Simulation summary

| Compound | Space group | Case | Theory | Result | experiment |
|---|---|---|---|---|---|
| rhombohedral Li2SiSeO6 | R3 | at the lattice parameters of Li2SiTeO6 | hybrid DFT (HSE06) | calculated lowest direct bandgap 4.905 eV; hole conductivity effective mass (directional harmonic mean) 3.095 m0; arithmetic mean of the Voigt and Reuss shear moduli 46.03 GPa; VRH-averaged elastic modulus E 112.0 GPa; stiffness matrix element C11 295.3 GPa; stiffness matrix element C12 75.98 GPa | - |
| rhombohedral ordered Hg0.75Mg0.25Te | R3m | - | HSE12 | calculated lowest direct bandgap 0.692 eV | - |
| trigonal ordered AgIn0.5Ga0.5Se2 | P-3m1 | - | hybrid DFT (HSE06) | calculated lowest direct bandgap 0.968 eV | AgIn0.5Ga0.5Se2 (alloy, I-42d): band gap = 1.4 eV (optical transmission edge) |
| In2AlBN4 | Pm | - | hybrid DFT (HSE06) | calculated lowest direct bandgap 1.983 eV | - |
| monoclinic Sr3CoC3P2N | Pm | - | DFT (r2SCAN) | calculated lowest direct bandgap 0.779 eV | - |
| tetragonal ordered Mg0.25Hg0.5Zn0.25Te | P-4m2 | [001] axis strained uniaxially by -0.5% | DFT (r2SCAN) | calculated lowest direct bandgap 0.754 eV | - |
| orthorhombic SrSn2Se3 | Immm | under uniaxial strain of +2.4% in the [010] direction, other dimensions fixed | HSE03 | calculated lowest direct bandgap 1.095 eV | - |
| monoclinic Sr5N2Se2 | C2/m | - | N12-SX | calculated lowest direct bandgap 1.665 eV | - |